Calculated properties

formula	space group	system	method	remark	result	expt.
Hf$_{2}$S$_{3}$Se	Pm, #6	-	GW (G₀W₀@r2SCAN)	-	calculated smallest direct gap 1.847 eV	-
Ba$_{2}$Bi$_{2}$O$_{2}$Te$_{3}$	C2/m, #12	-	r²SCAN	-	mean nearest-neighbor distance d$_{NN}$(Bi) 2.116 angstrom	-
Sn$_{5}$STe$_{4}$	R$\bar{3}$m, #166	-	GGA-PBEsol	-	volume 29.4 Å^3/atom	-
CdHgZn6Te8	Cm	neutral Te vacancy (site 2 of 8), 32-atom cell, from the pure elements	r2SCAN+D3(BJ)-ATM	-	formation enthalpy 3.33 eV	-
Ga$_{2}$AlPSb$_{2}$	I$\bar{4}$m2, #119	neutral antisite antimony on the gallium sublattice (Sb$_{\mathrm{Ga}}$), 30-atom host supercell, chemical potentials taken from the elemental phases	LDA	doubtful: it includes the strain energy of another functional's geometry	formation enthalpy 1.32 eV	-
Zr4NS	-	(110) film, about 8 Å thick ({100} on the underlying tetragonal axes), with Te for the outermost S	GGA-PBEsol	-	average nearest-neighbor distance 2.315 angstrom; z$_{max}$ − z$_{min}$ of the atomic positions 8.321 angstrom; d$_{NN}$ between a substituted site and the rest of the film 3.016 angstrom	-
InAl$_{4}$N$_{5}$	I$\bar{4}$, #82	germanium incorporated on the nitrogen sublattice (Ge$_{\mathrm{N}}$) (next to 3 Al and 1 In), 1 out of 20	PBE0-1/3	doubtful	calculated widest gap in the density of states around E$_{F}$ 2.290 eV	Al0.8In0.2N (alloy, P63mc): band gap 4.44 eV (film, in the basal plane, 300 K, spectroscopic ellipsometry)
CdHgTe2	Pm	neutral Hg vacancy (site 2 of 3), 24-atom cell, from the pure elements	GGA-PBEsol	-	formation enthalpy 1.68 eV	-
purple plague (AuAl2)	Fm-3m	Hf substituting for Au, 12.5% Hf	r²SCAN	doubtful: the k-mesh, or the interpolation on it, may be too coarse	DOS near E$_{F}$ (about ±0.4 eV) 0.301 states/eV per atom	-
Sn$_{2}$Se$_{3}$	R$\bar{3}$c, #167	(0001)-oriented surface, film thickness 9.7 Å	TM	doubtful: the cell isn't fully relaxed	DOS near E$_{F}$ (about ±0.2 eV) 0.586 states/eV per atom	-
Zr4Ga2Se3S5	Cm	-	BLYP	doubtful: it includes the strain energy of another functional's geometry	excess enthalpy over a mechanical mixture of P2/m Zr$_{2}$GaSe$_{4}$ and P2/m Zr$_{2}$GaS$_{4}$ 3.688 meV atom⁻¹	-
Rb$_{2}$NiS$_{2}$	Immm, #71	arsenic incorporated on the sulfur sublattice (As$_{\mathrm{S}}$), 12.5% As-doped	LDA	-	total magnetization of the cell 1 μB; largest atomic spin magnetic moment 0.292 μB	-
W$_{2}$Si	I4/mcm, #140	neutral missing silicon atom (V$_{\mathrm{Si}}$), 24-atom supercell, Si-rich conditions	r²SCAN	-	formation enthalpy 2.11 eV	-
Co$_{2}$Cu$_{5}$Al$_{5}$	P3m1, #156	-	LDA	-	DOS near E$_{F}$ (about ±0.4 eV) 0.569 states/eV per atom; DOS spin polarization near E$_{F}$ -16.10 %; largest atomic spin magnetic moment 0.706 μB	-
BeZnTe$_{2}$	P$\bar{4}$m2, #115	neutral missing tellurium atom (V$_{\mathrm{Te}}$), 32-atom simulation cell	HSE06	-	mean radial displacement of the defect's first coordination shell (positive outward) -0.092 angstrom; largest atomic shift in the host crystal 0.815 angstrom	-
Ti$_{6}$C$_{5}$O	C2/m, #12	(010)-oriented surface, film thickness 13.6 Å	r²SCAN	-	surface formation energy 4.21 J/m2	-